According to DFT (PBE), Ga4P3As (Amm2) (at 6 GPa) has a volume per atom of 20.1 Å3/atom.
At the DFT (LDA) level, ScInN₂ (P4/mmm, no. 123) (under an applied pressure of 3 GPa) shows a volume per atom of 11.4 Å3/atom.
According to DFT (PBE), Ni3Cd2Ga (P4/mmm) has a volume per atom of 14.4 Å3/atom.
At the DFT (PBE) level, ZnCr2Se4 (Fd-3m) shows a volume per atom of 21.2 Å3/atom.
According to EAM (force field), NiCu₅Al₂ (R-3m, no. 166) has a volume per atom of 13.1 Å3/atom.
At the MACE-MPA-0 (machine-learned potential) level, Cu₂MnPtS₄ (I-42m, no. 121) shows a volume per atom of 18.6 Å3/atom.
At the rVV10 level, InGaS₂ (P6₃mc, no. 186) shows a volume per atom of 24.8 Å3/atom.
According to rev-vdW-DF2, ZnCdGeO₃ (P4mm, no. 99) has a volume per atom of 14.7 Å3/atom.
At the DFT (LDA) level, In₄AsSb₃ (P-4m2, no. 115) shows a volume per atom of 32.2 Å3/atom.
At the DFT (r2SCAN) level, Ge₃Si₅ (Cm, no. 8) shows a volume per atom of 21.9 Å3/atom.
At the PBE+D3(BJ) level, InAl₃O₆ (Cm, no. 8) (ε_biax = -1% in the (001) plane) shows a volume per atom of 10.5 Å3/atom.
Measurements on NaMnAs (P4/nmm) find a volume of 20.87 Å³/atom (diffraction). According to DFT (r2SCAN), NaMnAs (P4/nmm, no. 129) has a volume per atom of 20.5 Å3/atom.
At the PET-OMAD-S (machine-learned potential) level, K₃BiNb₂O₉ (P4mm, no. 99) (ε_biax = +1.2% in the (001) plane) shows a volume per atom of 13.7 Å3/atom.
At the PBE+D3(BJ) level, InB₇N₈ (Imm2, no. 44) shows a volume per atom of 10.3 Å3/atom.
According to DFT (LDA), SiGe (P3m1, no. 156) has a volume per atom of 21.2 Å3/atom.
According to DFT (r2SCAN), SnSi₃O₈ (C2/m, no. 12) has a volume per atom of 8.8 Å3/atom.